{"formula": "C4H8Cl2NpO3", "sg": "C2/c", "case": "(11-1) surface plane, terminated by Cl (out of HCl) over H, H (out of HCl) and H, from the bulk band edges", "xc": "HSE06 hybrid DFT", "ionization potential [eV]": 8.52}
{"formula": "3R-molybdenum diselenide", "case": "(0001) surface plane, terminated by Se over Mo, from the bulk band edges", "xc": "r²SCAN+rVV10", "ionization potential [eV]": 5.12}
{"formula": "Ca4Ta2O9", "sg": "P21/c", "case": "(10-3) surface, ending in Ca2Ta2O5 over O, from the bulk band edges", "xc": "r2SCAN meta-GGA", "ionization potential [eV]": 6.49}
{"formula": "C8H16Mn3N6O16", "sg": "P-1", "case": "(011) surface plane, terminated by H over H, OH, OH, OH, ONH, CO and C3H, from the bulk band edges", "xc": "r²SCAN+U+rVV10", "ionization potential [eV]": 5.18}
{"formula": "CaCrP2O7", "sg": "P-1", "case": "(001) surface, ending in CaO over O, from the bulk band edges", "xc": "HSE06 hybrid DFT", "ionization potential [eV]": 6.00}
{"formula": "Cs4TlSbCl12", "sg": "I41/amd", "case": "(110) surface plane, terminated by a half layer of Cl over 2 Cl, 2 Cs, TlSbCl4, 2 Cs, 2 Cl and 4 Cl, from the bulk band edges", "xc": "HSE06 hybrid DFT", "ionization potential [eV]": 7.53}
{"formula": "MgCl2·H2O", "sg": "Pnma", "case": "(102) surface plane, terminated by a half layer of Cl over Cl, from the bulk band edges", "xc": "HSE06 hybrid DFT", "ionization potential [eV]": 8.93}
{"formula": "LiZn(SO4)F", "sg": "Pnma", "case": "(101) surface, ending in O (out of S2O2) over SF (out of SOF) and O, from the bulk band edges", "xc": "r2SCAN meta-GGA", "ionization potential [eV]": 8.73}
{"formula": "ScNbCo2Bi2", "sg": "Pmn21", "case": "(010) surface plane, terminated by ScBi over Co, from the bulk band edges", "xc": "r2SCAN meta-GGA", "ionization potential [eV]": 3.91}
{"formula": "NaVSi2O6 pyroxene", "case": "(100) surface plane, terminated by a half layer of NaV over O, from the bulk band edges", "xc": "HSE06 hybrid DFT", "ionization potential [eV]": 4.39}
{"formula": "beta-strontium cyanamide", "case": "(11-20) surface plane, terminated by SrCN2 over SrCN2, from the bulk band edges", "xc": "r2SCAN meta-GGA", "ionization potential [eV]": 4.39}
{"formula": "BaCa6O(PO4)4", "sg": "R-3m", "case": "(01-12) surface plane, terminated by BaO over 2 O, from the bulk band edges", "xc": "HSE06 hybrid DFT", "ionization potential [eV]": 5.46}
{"formula": "ordered ZnTe0.2Se0.8", "sg": "I-4m2", "case": "(001) surface plane, terminated by a half layer of Zn over Te, from the bulk band edges", "xc": "HSE06 hybrid DFT", "ionization potential [eV]": 5.49}
{"formula": "BOS", "sg": "P1", "case": "(01-1) surface plane, terminated by 2 S over 2 B, from the bulk band edges", "xc": "r²SCAN+rVV10", "ionization potential [eV]": 5.79}
{"formula": "tetragonal STO", "case": "(001) surface plane, terminated by TiO2 over SrO, from the bulk band edges", "xc": "r2SCAN meta-GGA", "ionization potential [eV]": 6.64, "experimental value": "SrTiO3 (cubic perovskite, Pm-3m): ionisation energy 7.5 eV ((001) face, photoelectron spectroscopy)"}
{"formula": "SnGeO3", "sg": "P21/c", "case": "(210) surface plane, terminated by 2 O over Sn2Ge2, from the bulk band edges", "xc": "HSE06 hybrid DFT", "ionization potential [eV]": 5.95}
{"formula": "cubic lead(II) fluoride", "case": "(110) surface plane, terminated by a half layer of PbF2 over PbF2, from the bulk band edges", "xc": "HSE06 hybrid DFT", "ionization potential [eV]": 7.27}
{"formula": "SrAlB3O7", "sg": "Cmme", "case": "(110) surface, ending in half a plane of BO over O, from the bulk band edges", "xc": "HSE06 hybrid DFT", "ionization potential [eV]": 8.69}
{"formula": "Ba4TeSe2S", "sg": "Imma", "case": "(013) surface, ending in half a plane of Ba over Te2SeS, from the bulk band edges", "xc": "HSE06 hybrid DFT", "ionization potential [eV]": 4.25}
{"formula": "double perovskite Ca2NiWO6", "case": "(010) surface plane, terminated by O over O, from the bulk band edges", "xc": "HSE06 hybrid DFT", "ionization potential [eV]": 7.47}
{"formula": "Ca2MgSb2", "sg": "Cmc21", "case": "(010) surface plane, terminated by Ca over Sb, from the bulk band edges", "xc": "HSE06 hybrid DFT", "ionization potential [eV]": 3.57}
{"formula": "SrP2O6 (strontium metaphosphate)", "sg": "P21/c", "case": "(011) surface plane, terminated by a half layer of O over O, PO, a half layer of O and O, from the bulk band edges", "xc": "r2SCAN meta-GGA", "ionization potential [eV]": 9.74}
{"formula": "BaGeSiS4", "sg": "P21/m", "case": "(110) surface, ending in S over S and BaGe, from the bulk band edges", "xc": "HSE06 hybrid DFT", "ionization potential [eV]": 6.36}
{"formula": "gamma-tin(IV) nitride", "case": "(100) surface plane, terminated by a half layer of Sn over 2 N, from the bulk band edges", "xc": "HSE06 hybrid DFT", "ionization potential [eV]": 6.20, "experimental value": "Sn3N4 (Fd-3m): ionisation energy 5.9 eV (film)"}
{"formula": "NaInS2", "sg": "R-3m", "case": "(10-11) surface plane, terminated by a half layer of Na over S, from the bulk band edges", "xc": "r2SCAN meta-GGA", "ionization potential [eV]": 5.40}
{"formula": "Bi3ScSe6", "sg": "P21/m", "case": "(100) surface plane, terminated by Bi over Se, from the bulk band edges", "xc": "r²SCAN+rVV10", "ionization potential [eV]": 4.89}
{"formula": "α-tin monoselenide", "case": "(011) surface plane, terminated by Se over Sn, from the bulk band edges", "xc": "HSE06 hybrid DFT", "ionization potential [eV]": 5.05, "experimental value": "SnSe (orthorhombic (GeS-type, Pnma)): ionisation energy 4.92 eV ((100) face, XPS secondary cut-off)"}
{"formula": "Bi2(SeO3)3 (bismuth selenite)", "sg": "P21/c", "case": "(10-1) surface plane, terminated by O over O and 2 Se, from the bulk band edges", "xc": "HSE06 hybrid DFT", "ionization potential [eV]": 7.27}
{"formula": "LaY3O6", "sg": "C2", "case": "(001) surface plane, terminated by LaO2 over YO, from the bulk band edges", "xc": "r2SCAN meta-GGA", "ionization potential [eV]": 4.91}
{"formula": "CuZn(OH)3Cl", "sg": "P21/m", "case": "(10-1) surface plane, terminated by Zn over Cl, from the bulk band edges", "xc": "HSE06 hybrid DFT", "ionization potential [eV]": 7.48}
{"formula": "Sc2MoO6", "sg": "P42/mnm", "case": "(110) surface plane, terminated by O over 2 O, from the bulk band edges", "xc": "r2SCAN meta-GGA", "ionization potential [eV]": 7.40}
{"formula": "BiZn2SbO6", "sg": "R3", "case": "(11-20) surface plane, terminated by O over 2 O and BiZn2Sb, from the bulk band edges", "xc": "HSE06 hybrid DFT", "ionization potential [eV]": 7.20}